DFT results

formula; space group; system; method; result; experiment
ordered Al0.5In0.5O; I4mm; -; PBEsol; "shear modulus (Hill average) 37.47 GPa; Young's modulus (Hill average) 101.0 GPa; elastic constant C11 160.0 GPa; elastic constant C12 146.9 GPa; elastic constant C13 52.45 GPa"; -
rhombohedral InSe; -; uniaxial strain ∥ [1-100]: -1.5%; MVS; computed band gap 1.73 eV; unstrained InSe (rhombohedral, R3m): band gap 1.32 eV (indirect)
LaCuS2; Pmma; -; r2SCAN; volume 24.8 Å³ per atom; LaCuS2 (P21/c): volume 20.86 Å³/atom (diffraction)
HfSiCSn; P3m1; -; HSE06; "density of states within about 0.2 eV of the Fermi level 0.475 states/eV per atom; mean Fermi velocity 3.279 10⁵ m/s"; -
MgAg2SiSe4; I-42m; uniaxial strain ∥ [001]: +3%; N12-SX; computed band gap 1.82 eV; -
HgP2; I4_122; -; SOGGA; density of states within about 0.2 eV of the Fermi level 0.071 states/eV per atom; -
SiBr2Cl; C2/m; under 0.5 GPa; rVV10; lowest optical phonon at the zone centre (negative if imaginary) 25.20 cm⁻¹; -
PtSi; P4/nmm; -; AM05; volume 14.2 Å³ per atom; PtSi (Pnma): volume 14.95 Å³/atom (diffraction)
Ta2Pd; I4/mcm; -; MS-PBEl; density of states within about 0.2 eV of the Fermi level 0.910 states/eV per atom; -
MgIn2Se4; I-42m; -; r²SCAN+D3(BJ); "mean electronic relative permittivity 5.949; long-wavelength refractive index (mean over directions) 2.439"; -
CaRh3SnGe; P-6m2; -; PET-OMat-S (machine-learned potential); "shear modulus (Hill average) 52.73 GPa; Young's modulus (Hill average) 137.5 GPa; elastic constant C11 154.7 GPa; elastic constant C12 71.00 GPa; elastic constant C13 97.65 GPa; elastic constant C33 259.7 GPa"; -
Hf2VS3Te3; P3m1; -; rVV10; lowest optical phonon at the zone centre (negative if imaginary) 18.19 cm⁻¹; -